DFT results

| formula | symmetry | case | method | remark | result | experimental value |
|---|---|---|---|---|---|---|
| Ti3S3SeTe2 | P31m, No. 157 | - | rev-vdW-DF2 | - | calculated energy band gap 0.00 eV | - |
| KAgAlGaS4 | I-4, No. 82 | - | DFT (LDA) | - | calculated energy band gap 1.23 eV | - |
| LiHg2BSe4 | I-4, No. 82 | +1.5% biaxial strain parallel to (001) | optB88-vdW | - | E_strain 1.821 meV per atom; half-trace of the in-plane stress tensor (compression negative) 0.775 GPa | - |
| CuAu-ordered copper indium disulfide | P-4m2, No. 115 | - | rSCAN | - | hole effective mass (harmonic mean over directions) 0.215 m_e | CuInS2 (roquesite, I-42d): hole mass 1.3 m_e (Hall effect) |
| fergusonite LuNbO4 | C2/c | - | DFT-r2SCAN | - | mean atomic volume 11.9 A^3/atom | - |
| MgGaAl | Imma, No. 74 | - | r2SCAN-L | - | near-Fermi-level density of states (DOS, window half-width ≈ 0.2 eV) 0.358 states/eV per atom | - |
| Zr2RuSi2 | P4/mbm, No. 127 | - | WC | - | calculated energy band gap 0.00 eV | - |
| LiScI4 | P2/m, No. 10 | - | HISS+SOC | - | calculated min. direct gap 2.683 eV | - |
| manganese gallium oxide | P-3m1, No. 164 | - | LDA+U | not the ground state | net magnetic moment μ 0.70 Bohr magnetons per atom | - |
| ScRhPt2 | P4/mmm | +1% uniaxial strain along [100] | DFT-r2SCAN | - | wavenumber of the lowest-lying optical phonon at the Brillouin zone centre (negative if imaginary) 117.2 1/cm | - |
| Zr3In | Pm-3n, No. 223 | - | MS-PBEl | - | mean atomic volume 22.4 A^3/atom | Zr3In (Pm-3m): volume 22.18 Å³/atom (diffraction) |
| Y2AgO2 | I4/mmm, No. 139 | - | DFT-r2SCAN | - | mean atomic volume 18.2 A^3/atom | - |
| NaTlCdTe2 | C2/m | - | DFT-PBEsol | - | formation energy -0.49 eV/atom | - |
| Cu2GaBSe4 | I-4, No. 82 | - | DFT-PBEsol | doubtful | average electronic part of the relative permittivity 10.70; directionally averaged long-wavelength refractive index 3.270 | - |
| HfCuAg | I4mm, No. 107 | - | PET-OMat-S (machine-learned potential) | - | bulk modulus B_0 126 GPa | - |
| NiPdIn2 | P4/mmm, No. 123 | - | DFT-HSE06 | doubtful: it includes the strain energy of another functional's geometry | alloy formation enthalpy from the Pm-3m parent compounds PdIn and NiIn 29.46 meV per atom | - |
| NbMo2C2N | Amm2, No. 38 | - | optPBE-vdW | - | near-Fermi-level density of states (DOS, window half-width ≈ 0.2 eV) 0.202 states/eV per atom | - |
| Pd5Ge2Si3 | P4/mmm, No. 123 | - | rev-vdW-DF2 | - | formation energy -0.29 eV/atom | - |
| VWCN | P3m1, No. 156 | - | vdW-DF-cx | - | near-Fermi-level density of states (DOS, window half-width ≈ 0.2 eV) 0.221 states/eV per atom; mean magnitude of the group velocity on the Fermi surface 2.701 10⁵ m/s | - |
| chalcopyrite magnesium silicon arsenide | - | +3% biaxial strain parallel to (001) | DFT-r2SCAN | - | E_strain 9.105 meV per atom; half-trace of the in-plane stress tensor (compression negative) 2.032 GPa | - |
| aluminium arsenide | - | - | AFQMC | - | mean atomic volume 22.9 A^3/atom | volume 22.67 Å³/atom (diffraction) |
| Zr2As | I4/mmm, No. 139 | - | rev-vdW-DF2 | - | calculated energy band gap 0.00 eV | - |
| Al5P4As | I-4m2, No. 119 | pressurized to 4 GPa | DD-RSH-CAM | - | calculated min. direct gap 2.470 eV | - |
| ZrSi3C4 | R3m, No. 160 | - | rev-vdW-DF2 | - | effective mass of electrons 0.57 m_e | - |
| HfTa2O7 | Pa-3, No. 205 | - | HISS | - | calculated energy band gap 6.69 eV | - |
| InAl2PAs2 | Imm2, No. 44 | pressurized to 0.5 GPa | DFT-r2SCAN | - | wavenumber of the lowest-lying optical phonon at the Brillouin zone centre (negative if imaginary) 80.29 1/cm; mean phonon thermal conductivity κ_ph at a temperature of 300 K 27.89 W m⁻¹ K⁻¹; κ_l,avg (300 K, no isotope scattering) 27.94 W m⁻¹ K⁻¹ | - |
| TaIrPtNi | I-4m2 | - | DFT-PBEsol | - | elastic stiffness constant C13 230.9 GPa; elastic stiffness constant C33 442.8 GPa; elastic stiffness constant C44 156.8 GPa; directionally averaged bare plasma frequency 4.694 eV; free-carrier plasma energy in the ab plane 4.245 eV; ω_p ∥ c 5.484 eV | - |
| strontium carbonate | R3m, No. 160 | - | MS0 | - | effective mass of electrons 0.85 m_e | - |
| Al2PSb | R3m | -3% biaxial strain in the (10-10) plane | PET-OMAD-S+D3(BJ) (machine-learned potential) | - | mean phonon thermal conductivity κ_ph at a temperature of 300 K 20.57 W m⁻¹ K⁻¹; 300 K lattice thermal conductivity (LTC) transverse to the c axis 21.94 W m⁻¹ K⁻¹; lattice thermal conductivity in the c direction at 300 K 17.81 W m⁻¹ K⁻¹; κ_l,avg (300 K, no isotope scattering) 20.73 W m⁻¹ K⁻¹ | - |
| IrAgCuGa | F-43m, No. 216 | - | DFT (LDA) | - | mean atomic volume 13.5 A^3/atom | - |
| dihafnium nitride | Pnnm, No. 58 | - | DFT (LDA) | - | near-Fermi-level density of states (DOS, window half-width ≈ 0.2 eV) 0.446 states/eV per atom | - |
| disilicon dinitride oxide | Cc, No. 9 | - | DFT (LDA) | doubtful: it includes the strain energy of another functional's geometry | formation energy -1.85 eV/atom | Si2N2O (sinoite, Cmc21): formation enthalpy -887.5 kJ/mol (298.15 K) |